First-principles data

Y<sub>2</sub>NBi in P4/nmm, no. 129 by mBEEF (remark: doubtful: it includes the strain energy of another functional's geometry) -> formation energy per atom -1.46 eV per atom
Al<sub>3</sub>PdRh<sub>2</sub>Zr<sub>3</sub> in P-62m, no. 189 by SevenNet-l3i5 (machine-learned potential) -> formation energy per atom -0.84 eV per atom
CuScBaSe<sub>3</sub> in Cmcm, no. 63 by DFT-HSE06 -> formation energy per atom -1.73 eV per atom
Li2TeI6 in R-3, sheet, 1 layer by r2SCAN+rVV10+SOC -> formation energy per atom -0.90 eV per atom
Sn<sub>2</sub>Zn<sub>2</sub>P<sub>3</sub>Sb in C2, no. 5 by DFT-r2SCAN -> formation energy per atom -0.20 eV per atom
Al<sub>2</sub>Cu<sub>2</sub>Co in I4mm, no. 107 by DFT-HSE06 (remark: doubtful: it includes the strain energy of another functional's geometry) -> formation energy per atom -0.21 eV per atom
Ti<sub>2</sub>ScN<sub>2</sub> in Immm, no. 71 by DFT-HSE06 (remark: doubtful: it includes the strain energy of another functional's geometry) -> formation energy per atom -1.66 eV per atom
Ti<sub>5</sub>O<sub>2</sub> in C2/c, no. 15 by DFT-PBEsol -> formation energy per atom -1.69 eV per atom
InMo<sub>3</sub>S<sub>3</sub> in P6<sub>3</sub>/m, no. 176 by PET-MAD-S 1.6 (machine-learned potential) -> formation energy per atom -0.65 eV per atom
Co<sub>2</sub>ScLaGeSi in Imm2, no. 44 by DFT (LDA) (remark: doubtful: it includes the strain energy of another functional's geometry) -> formation energy per atom -0.71 eV per atom
Mg2C3 in Pnnm by PET-MAD-S 1.6 (machine-learned potential) -> formation energy per atom -0.01 eV per atom; vs experiment: formation enthalpy = 79.5 kJ/mol, or 0.165 eV/atom (298 K)
C54 TiSi2 in Fddd by PET-MAD-S 1.6 (machine-learned potential) -> formation energy per atom -0.53 eV per atom; vs experiment: formation enthalpy = -170 kJ/mol (give or take 0.029, by high-temperature calorimetry)
CsCNSe in Pnma by DFT-PBEsol -> formation energy per atom -0.34 eV per atom
La<sub>4</sub>Ca<sub>3</sub> in I4/mmm, no. 139 by DFT-PBEsol -> formation energy per atom 0.03 eV per atom
W<sub>5</sub>V<sub>3</sub> in Im-3m, no. 229 by DFT-PBEsol -> formation energy per atom -0.08 eV per atom
Cd<sub>2</sub>Sr<sub>3</sub>P<sub>4</sub> in C2/m, no. 12 by DFT (LDA) (remark: doubtful: it includes the strain energy of another functional's geometry) -> formation energy per atom -0.89 eV per atom
AuRh<sub>2</sub>Y<sub>4</sub> in R-3m, no. 166 by PET-MAD-S 1.6 (machine-learned potential) -> formation energy per atom -0.78 eV per atom
CoPt3Cu8Al2 in Pm by DFT-HSE06 (remark: doubtful) -> formation energy per atom -0.19 eV per atom
BiZrHf in I4mm, no. 107 by optB86b-vdW (remark: doubtful: it includes the strain energy of another functional's geometry) -> formation energy per atom -0.24 eV per atom
HgCdCs<sub>4</sub>Te<sub>4</sub> in I222, no. 23 by DFT-HSE06 -> formation energy per atom -0.98 eV per atom
ZnMgSc<sub>6</sub>O<sub>2</sub> in Fm-3m, no. 225 by DFT-r2SCAN -> formation energy per atom -1.43 eV per atom
Cu<sub>10</sub>Ag<sub>4</sub>PtNi in Pm, no. 6 by DFT-r2SCAN -> formation energy per atom 0.09 eV per atom
HfMgAs<sub>2</sub> in R3m, no. 160 by PET-OMAD-S (machine-learned potential) -> formation energy per atom -0.75 eV per atom
Fe<sub>9</sub>Zr<sub>2</sub>Hf in R-3m, no. 166 by PET-OMat-S (machine-learned potential) -> formation energy per atom -0.21 eV per atom
NiB<sub>4</sub> in R-3m, no. 166 by DFT-PBEsol -> formation energy per atom -0.06 eV per atom
InAg<sub>2</sub>Au in I4/mmm, no. 139 by r2SCAN+SOC (remark: doubtful: it includes the strain energy of another functional's geometry) -> formation energy per atom -0.12 eV per atom
Zn<sub>2</sub>AuMg<sub>5</sub> in I4/mcm, no. 140 by vdW-DF3-opt1 -> formation energy per atom -0.24 eV per atom
Au<sub>2</sub>Pd<sub>3</sub>Ca in R-3m, no. 166 by DFT-r2SCAN -> formation energy per atom -0.40 eV per atom
ordered In<sub>3</sub>Se<sub>0.25</sub>S<sub>0.75</sub> in R-3m, no. 166 by DFT-r2SCAN -> formation energy per atom -0.28 eV per atom
Ba<sub>2</sub>TeH<sub>2</sub> in I4/mmm, no. 139 by DFT-PBEsol -> formation energy per atom -1.06 eV per atom
lanthanum aluminate (LaAlO<sub>3</sub>) in C2/c, no. 15 by SevenNet-l3i5 (machine-learned potential) -> formation energy per atom -3.24 eV per atom; vs experiment: LaAlO3 (perovskite, R-3c): formation enthalpy = -1801.6 kJ/mol (298 K)
Pt<sub>2</sub>SnSe<sub>6</sub> in P-31m, no. 162 by DFT-r2SCAN (remark: doubtful: it includes the strain energy of another functional's geometry) -> formation energy per atom -0.46 eV per atom